## rozenite (FeSO4·4H2O)
r²SCAN+U+rVV10 results
crystallographic density Dx: 2.40 g/cm3
energy relative to competing phases: 0 meV atom⁻¹
experimental value: density 2.29 g/cm³ (rozenite, calculated from unit cell, X-ray)

## hexagonal FeInO3
HSE06 results
volume: 12 Å³/atom
experimental value: volume 11.67 Å³/atom (296 K, diffraction)

## BeTe4Zn3 (P-43m)
a photovoltaic cell's simulation (drift-diffusion, with HSE06's gap and AMSET on r²SCAN's bands) results
PCE under a 638 nm laser: 0.00 %

## O3-NaO2Sc
r²SCAN results
K0: 115 GPa

## Al2O6Sr3 (I4/mmm)
derived from AFQMC on cohesion (with the RPA's size correction) results
correlation contribution to E_coh: 1.86 eV/atom

## Co5FeMn6 (Immm)
r²SCAN results
K0: 171 GPa

## Mn3Si (I4/mmm)
r²SCAN results
shear modulus: 101 GPa
Young modulus: 247 GPa

## AgSe6Ti3 (R-3)
PBEsol results
shear modulus: 28 GPa
Young modulus: 70 GPa